Formula; Space group; Case; experiment; Functional; Result
Mg2Fe3SbO9(10-10) surface; P63/mcm; -; -; r2SCAN+U; valence band maximum below the vacuum level 5.0 eV
Cs2SiH6; Fm-3m; -; -; r2SCAN; magnetic moment per atom 0.0 μB per atom
RaAu2S2; I41/amd; light: 405, lifetime: 1, gap: HSE06, bands: semilocal; -; AMSET (on r2SCAN's bands); "μe in the photovoltaic cell 13.8 cm2/V·s; μh in the photovoltaic cell 4.8 cm2/V·s"
Cs2ErInBr6; P21/c; -; -; PBEsol; f-electron excitation energy to the unoccupied bands in the Hubbard-I approximation 7.1 eV
SrV3In5; P6/mmm; -; -; r2SCAN; "calculated density 6.54 g cm⁻³; energy above the lowest-energy combination of other phases 138 meV per atom; cohesive energy per atom 3.21 eV/atom; electronic density of states at the Fermi level N(EF) 0.75 per eV per atom"
manganese(III) oxychloride (MnOCl); P21/m; -; -; HSE06; computed smallest direct gap 2.60 eV
h-BN-type zinc oxide; P63/mmc; -; ZnO (P63mc): volume 11.90 Å³/atom (293 K, diffraction); r2SCAN; volume 11 A^3/atom
manganese bismuth telluride (Bi2MnTe4); R-3m; -; -; r2SCAN+rVV10; "calculated density 7.30 g cm⁻³; energy above the lowest-energy combination of other phases 12 meV per atom; cohesive energy per atom 2.99 eV/atom"